- ordered Na₀.₅Li₀.₅S [P6̄m2]: GGA-PBEsol (remark: doubtful: the gap is so narrow that the bands may be inverted) me* 0.26 mₑ
- Sb₂ScAlO₆ [R3m], shear strain of +1.5% between the [11̄00] and [0001] directions: r²SCAN lowest optical-branch frequency at the BZ center (negative for an imaginary mode) 70.37 cm-1, direction-averaged optical dielectric constant 4.525, mean long-wavelength refractive index 2.127
- Sr₂Fe₂OS₂Cl₂ [I4/mmm], uniaxial [001] strain of +2%, laterally clamped: r²SCAN+rVV10 net magnetic moment μ 0.89 μB per atom
- yttrium orthoniobate [F4̄3m]: SevenNet-0 (machine-learned potential) volume per atom 33.4 Å³ per atom [experimental value: YNbO4 (C2/c): volume 12.22 Å³/atom (diffraction)]
- CsIO3 [Pmn21]: DSH theoretical direct band gap 5.086 eV, median optical excitation energy 10.64 eV [experimental value: CsIO3 (R3m): band gap 4.2 eV (powder)]
- RhAgTe₄ (rhodium silver telluride) [P2/m]: GGA-PBEsol density of states within about 0.4 eV of the Fermi energy 0.417 states/eV per atom
- Ca₂Fe₂OS₂F₂ [I4/mmm]: GGA-PBEsol density of states within about 0.2 eV of the Fermi energy 0.494 states/eV per atom, degree of spin polarisation around EF -33.07 %, largest local magnetic moment (spin contribution) 2.574 μ_B
- hexagonal InFeO₃ [P6₃/mmc], P = 6 GPa: LDA (remark: not the ground state) density of states within about 0.2 eV of the Fermi energy 0.690 states/eV per atom, degree of spin polarisation around EF -77.17 %, largest local magnetic moment (spin contribution) 2.369 μ_B
- A15 elemental iron [Pm3̄n], +2.4% biaxial strain parallel to (001): r²SCAN density 7.452 g/cm^3, mean nearest-neighbour (NN) spacing 2.374 Å, shortest bond length from Fe to its first coordination sphere 2.265 Å, largest Fe–ligand distance in the first coordination shell 2.855 Å, out-of-plane strain normal to (001) -1.044 % [experimental value: unstrained Fe (cubic): density 7.9 g/cm³]
- RbKLiAs (rubidium potassium lithium arsenide) [P2₁/m]: rev-vdW-DF2 theoretical direct band gap 0.773 eV
- Ta-Nb-W-Cu compound TaNbWCu₃ [Pm]: r²SCAN volume per atom 14.4 Å³ per atom
- BaLa₂TiO₆ (barium lanthanum titanium oxide) [C2/m]: HSE mean distance between the barium site and the 6 closest atoms 2.644 Å
- ScFe [Pm-3m]: PBEsol+DMFT largest persistent d-electron local moment in the paramagnet 0.706 μ_B, max. instantaneous d moment 1.827 μ_B, effective mass enhancement 1.647
- ordered In₀.₇₅Ga₀.₂₅P₀.₇₅As₀.₂₅ [Cm]: PET-MAD-S 1.6 (machine-learned potential) volume per atom 24.9 Å³ per atom
- La6ZnCd3 [Amm2]: GGA-PBEsol formation energy from the elements -0.23 eV/atom
- In2Al3P4Sb [R3m], +2% biaxial strain in the (11-20) plane, other dimensions held: r²SCAN+D3(BJ) strain energy 10.31 meV per atom, mean in-plane stress (negative in compression) 3.315 GPa
- Sc-Rh-Ni compound Sc₂RhNi [P4/mmm]: MS-PBEl theoretical energy band gap 0.00 eV
- Sr2GeSe4 [P21/m]: r²SCAN volume per atom 28.8 Å³ per atom [experimental value: Sr2GeSe4 (Ama2): volume 28.70 Å³/atom (diffraction)]
- Na2CaMgAs2 [P-4m2]: r²SCAN density 2.755 g/cm^3, mean nearest-neighbour (NN) spacing 2.845 Å, unit-cell parameter a 4.667 Å, lattice parameter c 7.200 Å, mean distance between the sodium site and the 14 closest atoms 3.606 Å
- ordered In₀.₅Al₀.₅P [R3m], +1% biaxial strain parallel to (112̄0): PET-OMat-S+D3(BJ) (machine-learned potential) volume per atom 23.1 Å³ per atom
- TaGe [Cmmm]: GGA-PBEsol volume per atom 17.7 Å³ per atom
- TiZr₂Se₃S₃ [P1]: MACE-MPA-0+D3(BJ) (machine-learned potential) lowest optical-branch frequency at the BZ center (negative for an imaginary mode) 56.84 cm-1
- La₂Rh₃Ge (lanthanum rhodium germanide) [R3̄m], (0001) plane strained biaxially by -4.5%, remaining dimensions unchanged: WC density of states within about 0.2 eV of the Fermi energy 0.528 states/eV per atom
- BaScCuTe₃ (barium scandium copper telluride) [Cmcm]: vdW-DF2 me* 0.60 mₑ